## W3MoSe8 (P-6m2), +1% biaxial strain in the (0001) plane
PBE+D3(BJ) results
lattice parameter a: 3.313 Å
c-axis lattice parameter: 25.45 Å
ρ: 8.782 g/cm3
average distance from each atom to its closest neighbor: 2.540 Å
d$_{min}$(Se–first shell): 2.535 Å
longest Se bond length in the first coordination shell: 2.542 Å

## monoclinic Rb$_{2}$Mn$_{8}$O$_{17}$ (C2/m)
PBE+U results
lattice parameter a: 15.88 Å
b-axis length: 3.892 Å
c-axis lattice parameter: 11.67 Å
cell angle beta (conventional cell): 97.50 degrees

## Fe3PtPd4Ni4 (Pmm2)
DFT-PBE results
lattice parameter a: 3.735 Å
b-axis length: 3.790 Å
c-axis lattice parameter: 11.17 Å
ρ: 10.74 g/cm3
average distance from each atom to its closest neighbor: 2.585 Å
d$_{min}$(Pd–first shell): 2.632 Å

## monoclinic Hf$_{6}$CN$_{5}$ (C2/m)
DFT-r2SCAN results
lattice parameter a: 13.99 Å
b-axis length: 3.204 Å
c-axis lattice parameter: 6.405 Å
ρ: 13.70 g/cm3
average distance from each atom to its closest neighbor: 2.241 Å
cell angle beta (conventional cell): 103.3 degrees

## cubic SrMg (Pm$\bar{3}$m), under 1 GPa pressure
DFT-PBE results
lattice parameter a: 4.120 Å
ρ: 2.657 g/cm3
average distance from each atom to its closest neighbor: 3.568 Å
d$_{min}$(Sr–first shell): 3.568 Å
longest Sr bond length in the first coordination shell: 3.568 Å
volumetric change: -4.511 %

## zincblende beryllium sulphide
DFT-PBEsol results
lattice parameter a: 4.837 Å
ρ: 2.411 g/cm3
average distance from each atom to its closest neighbor: 2.094 Å
closest interatomic contact involving beryllium: 2.094 Å
experiment: a = 4.87 Å (zinc blende (B3), powder, 300 K, energy-dispersive x-ray diffraction), density 2.36 g/cm³ (ZnS type)

## orthorhombic TlTaO$_{4}$ (Cmc2$_{1}$)
DFT-PBE results
lattice parameter a: 3.758 Å
b-axis length: 16.42 Å
c-axis lattice parameter: 5.587 Å
ρ: 8.655 g/cm3
average distance from each atom to its closest neighbor: 2.045 Å

## germanium monosulfide (GeS), atomically thin sheet, uniaxially strained in-plane by +1.2%, normal to a shortest lattice vector
DFT-PBEsol results
lattice parameter a: 3.711 Å
average distance from each atom to its closest neighbor: 2.377 Å
thickness d from the bottommost to the topmost atom: 2.436 Å
d$_{min}$(S–first shell): 2.377 Å
longest S bond length in the first coordination shell: 2.494 Å
in-plane lateral strain: -0.633 %

## TiTaAl2 (Amm2)
DFT-PBEsol results
lattice parameter a: 2.798 Å
b-axis length: 5.593 Å
c-axis lattice parameter: 24.59 Å
ρ: 7.321 g/cm3
average distance from each atom to its closest neighbor: 2.793 Å

## Cd3ZnS4 (P3m1), -2.4% biaxial strain in the (0001) plane
DFT (LDA) results
lattice parameter a: 3.874 Å
c-axis lattice parameter: 13.39 Å
ρ: 5.065 g/cm3
average distance from each atom to its closest neighbor: 2.396 Å
d$_{min}$(S–first shell): 2.279 Å
longest S bond length in the first coordination shell: 2.471 Å

## CoPdF4 (Cmmm), +1.5% biaxial strain in the (001) plane
DFT-PBE results
lattice parameter a: 7.087 Å
b-axis length: 7.136 Å
ρ: 5.003 g/cm3
average distance from each atom to its closest neighbor: 2.045 Å
longest F bond length in the first coordination shell: 2.258 Å
relative change in the (001) interplanar spacing: -1.647 %

## orthorhombic NiCdO$_{4}$ (Imma)
DFT-PBEsol results
lattice parameter a: 5.187 Å
b-axis length: 7.122 Å
c-axis lattice parameter: 9.525 Å
ρ: 4.438 g/cm3
average distance from each atom to its closest neighbor: 1.740 Å
d$_{min}$(Ni–first shell): 1.838 Å

## 2H-gallium(III) arsenide, -0.8% uniaxial strain parallel to [1$\bar{1}$00]
DFT-PBEsol results
lattice parameter a: 3.989 Å
c-axis lattice parameter: 6.617 Å
ρ: 5.240 g/cm3
average distance from each atom to its closest neighbor: 2.452 Å
d$_{min}$(As–first shell): 2.452 Å
longest As bond length in the first coordination shell: 2.471 Å
experiment: unstrained GaAs (P63mc): a = 3.989, c = 6.564 Å (powder); unstrained GaAs (zincblende, F-43m): density 5.316 g/cm³ (300 K)

## L10 iron palladium, FM ordering
DFT-PBEsol results
lattice parameter a: 2.662 Å
c-axis lattice parameter: 3.716 Å
ρ: 10.23 g/cm3
average distance from each atom to its closest neighbor: 2.645 Å
experiment: FePd (L1_0, P4/mmm): a = 2.73, c = 3.73 Å (small primitive tetragonal cell)

## monoclinic AgV$_{2}$TiF$_{11}$ (C2/m)
PBE+U results
lattice parameter a: 8.752 Å
b-axis length: 7.008 Å
c-axis lattice parameter: 7.325 Å
cell angle beta (conventional cell): 112.0 degrees

## rhombohedral Pt$_{3}$NiAl$_{4}$ (R3), -1.2% (0001) biaxial strain
DFT-PBEsol results
lattice parameter a: 6.725 Å
c-axis lattice parameter: 8.412 Å
ρ: 11.37 g/cm3
average distance from each atom to its closest neighbor: 2.503 Å
d$_{min}$(Pt–first shell): 2.496 Å
longest Pt bond length in the first coordination shell: 2.976 Å

## TiVO$_{4}$, atomically thin sheet
DFT-PBEsol results
lattice parameter a: 2.906 Å
b-axis length: 5.072 Å
average distance from each atom to its closest neighbor: 1.933 Å
thickness d from the bottommost to the topmost atom: 1.941 Å
d$_{min}$(Ti–first shell): 1.947 Å
longest Ti bond length in the first coordination shell: 1.970 Å

## gadolinium titanate pyrochlore
PBE+U results
lattice parameter a: 10.27 Å
experiment: a = 10.185 Å (pyrochlore)

## tetragonal HoCoCd$_{2}$Ga$_{3}$ (P$\bar{4}$m2), +1.5% (001) biaxial strain
DFT-PBE results
lattice parameter a: 4.429 Å
c-axis lattice parameter: 7.075 Å
ρ: 7.872 g/cm3
average distance from each atom to its closest neighbor: 2.733 Å
d$_{min}$(Cd–first shell): 2.629 Å
longest Cd bond length in the first coordination shell: 3.133 Å

## WMoTe4 (P-6m2), +0.8% uniaxial strain along [1-100]
rVV10 results
lattice parameter a: 3.617 Å
c-axis lattice parameter: 14.22 Å
ρ: 8.184 g/cm3
average distance from each atom to its closest neighbor: 2.767 Å
d$_{min}$(W–first shell): 2.769 Å
longest W bond length in the first coordination shell: 2.775 Å

## In8Se5S3 (Cm)
r2SCAN+D3(BJ) results
lattice parameter a: 34.23 Å
b-axis length: 3.965 Å
c-axis lattice parameter: 6.863 Å
ρ: 5.127 g/cm3
average distance from each atom to its closest neighbor: 2.577 Å
cell angle beta (conventional cell): 101.3 degrees

## trigonal Pb$_{2}$STe (P3m1)
DFT-PBEsol results
lattice parameter a: 4.265 Å
c-axis lattice parameter: 7.595 Å
ρ: 7.968 g/cm3
average distance from each atom to its closest neighbor: 3.030 Å
closest interatomic contact involving lead: 2.942 Å

## TiWRu2 (P4/mmm)
DFT-r2SCAN results
lattice parameter a: 2.978 Å
c-axis lattice parameter: 6.584 Å
ρ: 12.34 g/cm3
average distance from each atom to its closest neighbor: 2.640 Å
d$_{min}$(Ru–first shell): 2.607 Å
longest Ru bond length in the first coordination shell: 3.074 Å

## tetragonal CsGaRe$_{2}$O$_{6}$ (P4/mmm)
DFT-PBEsol results
lattice parameter a: 5.928 Å
c-axis lattice parameter: 3.792 Å
ρ: 8.361 g/cm3
average distance from each atom to its closest neighbor: 1.989 Å
d$_{min}$(Ga–first shell): 1.869 Å
longest Ga bond length in the first coordination shell: 1.869 Å

## Ga (Cmce), -1.6% uniaxial strain along [010]
DFT-PBEsol results
lattice parameter a: 4.523 Å
b-axis length: 7.524 Å
c-axis lattice parameter: 4.526 Å
ρ: 6.014 g/cm3
average distance from each atom to its closest neighbor: 2.481 Å
d$_{min}$(Ga–first shell): 2.481 Å
experiment: Ga (A11, Cmce): a = 4.52 Å (293 K, on the paper's own axes); unstrained Ga (face-centred orthorhombic, Cmce): density 5.91 g/cm³ (293 K)

## tetragonal GeSi$_{7}$ (P$\bar{4}$m2), -3% (001) biaxial strain
DFT-PBE results
lattice parameter a: 3.780 Å
c-axis lattice parameter: 11.25 Å
ρ: 2.781 g/cm3
average distance from each atom to its closest neighbor: 2.350 Å
d$_{min}$(Si–first shell): 2.343 Å
longest Si bond length in the first coordination shell: 2.385 Å

## triclinic CuMnO$_{2}$ (P$\bar{1}$), +4.5% (001) biaxial strain
DFT-PBEsol results
lattice parameter a: 2.973 Å
b-axis length: 3.223 Å
c-axis lattice parameter: 5.738 Å
ρ: 5.253 g/cm3
average distance from each atom to its closest neighbor: 1.843 Å
d$_{min}$(Mn–first shell): 1.931 Å
experiment: CuMnO2 (triclinic distorted delafossite, C-1 setting, P-1): a = 5.575, b = 2.88, c = 5.893 Å (2 K, neutron powder diffraction, on the paper's own axes); unstrained CuMnO2 (crednerite, C2/m): density 5.49 g/cm³ (calculated from cell)

## trigonal Cd$_{3}$S$_{2}$Se (P3m1)
DFT-PBEsol results
lattice parameter a: 4.182 Å
c-axis lattice parameter: 10.26 Å
ρ: 5.132 g/cm3
average distance from each atom to its closest neighbor: 2.542 Å

## monoclinic FeCoB$_{2}$ (P2$_{1}$/m), -1.2% (010) biaxial strain
DFT-PBEsol results
lattice parameter a: 3.852 Å
b-axis length: 3.074 Å
c-axis lattice parameter: 5.444 Å
ρ: 7.498 g/cm3
average distance from each atom to its closest neighbor: 1.964 Å
d$_{min}$(Fe–first shell): 2.055 Å

## MnSb$_{2}$F$_{12}$, atomically thin sheet, uniaxially strained in-plane by +0.75%, normal to a shortest lattice vector
DFT-r2SCAN results
lattice parameter a: 5.097 Å
b-axis length: 5.571 Å
average distance from each atom to its closest neighbor: 1.911 Å
thickness d from the bottommost to the topmost atom: 7.370 Å
d$_{min}$(Mn–first shell): 2.112 Å
longest Mn bond length in the first coordination shell: 2.120 Å

## rhombohedral In$_{3}$GaO$_{6}$ (R3), -1.2% uniaxial strain parallel to [0001]
DFT-PBE results
lattice parameter a: 5.457 Å
c-axis lattice parameter: 14.23 Å
ρ: 6.924 g/cm3
average distance from each atom to its closest neighbor: 2.070 Å
d$_{min}$(O–first shell): 1.992 Å
longest O bond length in the first coordination shell: 2.299 Å

## PtH4 (I41md), +2% biaxial strain in the (001) plane
DFT-PBEsol results
lattice parameter a: 5.375 Å
c-axis lattice parameter: 5.411 Å
ρ: 8.460 g/cm3
average distance from each atom to its closest neighbor: 1.616 Å
d$_{min}$(Pt–first shell): 1.563 Å
longest Pt bond length in the first coordination shell: 1.836 Å